Calculated properties

At the PBE level, monoclinic ScCrHfO$_{5}$ (Cc, No. 9) shows a theoretical least direct gap of 1.65 eV.

According to r²SCANh, hexagonal KLi$_{2}$NbO$_{4}$ (P6$_{3}$cm, No. 185) has a theoretical least direct gap of 5.88 eV, a density of 3.02 g/cm³ and an energy above competing phases of 58 meV/atom.

According to HSE06, 2H-WSeS (P6$_{3}$mc, No. 186) has a theoretical least direct gap of 2.10 eV. Experiment gives WSeS (alloy, P63/mmc) an optical gap of 1.77 eV (1 layer, micro-photoluminescence peak).

At the HSE06 level, rhombohedral HoScS$_{3}$ (R32, No. 155) (remark: 4f levels left out) shows a theoretical least direct gap of 3.11 eV.

At the HSE06 level, cubic CsGaBr$_{3}$ (Fm$\bar{3}$m, No. 225) shows a theoretical least direct gap of 1.98 eV.

At the HSE06 level, Rb4OBr2 (I4/mmm) shows a theoretical least direct gap of 1.71 eV.

At the HSEsol level, Rb2SbCl6 (P4/mmm) shows a theoretical least direct gap of 1.07 eV, a theoretical band gap with spin-orbit coupling of 0.69 eV, a density of 3.16 g/cm³ and an energy above competing phases of 1 meV/atom.

At the HSE06 level, Rb3Mg2HgBi3 (Cmme) shows a theoretical least direct gap of 0.79 eV.

According to HSE06, Na2Zn(SeO4)2·2H2O (P-1) has a theoretical least direct gap of 5.68 eV.

According to HSE06, Ag2PbSiS4 (I-42m, #121) has a theoretical least direct gap of 1.85 eV.

At the r2SCAN level, trigonal Rb$_{2}$Ta$_{4}$O$_{11}$ (P$\bar{3}$m1, No. 164) shows a theoretical least direct gap of 3.32 eV.

According to HSE06, PbPtO4 (P21/m, #11) has a theoretical least direct gap of 1.91 eV and a density of 9.84 g/cm³.